Calculated properties

ZnMgSeTe (space group R3m), (0001) plane strained biaxially by +1.6%, remaining dimensions unchanged / PBEsol / lowest optical phonon at the zone centre (negative if imaginary) 49.13 cm⁻¹
V<sub>2</sub>H (space group I4<sub>1</sub>/amd) / LDA / density of states within about 0.4 eV of the Fermi level 0.703 states/eV per atom
In<sub>3</sub>PdRh<sub>2</sub>Mg<sub>3</sub> (space group P-62m) / PET-OMat-S (machine-learned potential) / volume 18.3 Å³/atom
HfGe<sub>2</sub> (space group Cmcm), -0.75% biaxial strain parallel to (001) / PET-MAD-S 1.6 (machine-learned potential) (remark: without LO-TO splitting) / highest zone-center phonon 244 cm-1
KHClI (space group Pm), at 2 GPa / PBEsol / volume 26.4 Å³/atom
In<sub>5</sub>Au<sub>2</sub>Sr (space group C2/m) / HSE06 / formation energy -0.38 eV/atom
Heusler Co2MnGa (space group Fm-3m), -0.8% uniaxial strain along [110] / PBEsol (remark: without LO-TO splitting) / highest zone-center phonon 273 cm-1 [measured: Co2MnGa (Fm-3m): highest zone-centre phonon 260 cm⁻¹ (film, room-temperature infrared reflectance and transmittance)]
Al7P2As4Sb (space group R3m) / HSE06 / electron effective mass 0.32 m_e
Ga<sub>3</sub>GdO<sub>6</sub> (space group R3), +2.4% [0001] uniaxial strain, lateral dimensions fixed / HSE06 / largest spin moment on one atom 6.915 μB / energy relative to the unstrained cell 4.825 meV/atom / uniaxial stress, positive in tension 5.883 GPa
ZnPt<sub>2</sub>Y<sub>2</sub> (space group Immm) / r2SCAN / resistivity at 300 K 27.2 μΩ cm
GaCu<sub>2</sub>ScO<sub>4</sub> (space group P-3m1), pressure: 8 GPa / PBEsol / volume 11.2 Å³/atom
Al<sub>4</sub>InSbAs<sub>4</sub> (space group R3m), -0.5% biaxial strain parallel to (11-20) / PBEsol / volume 24.9 Å³/atom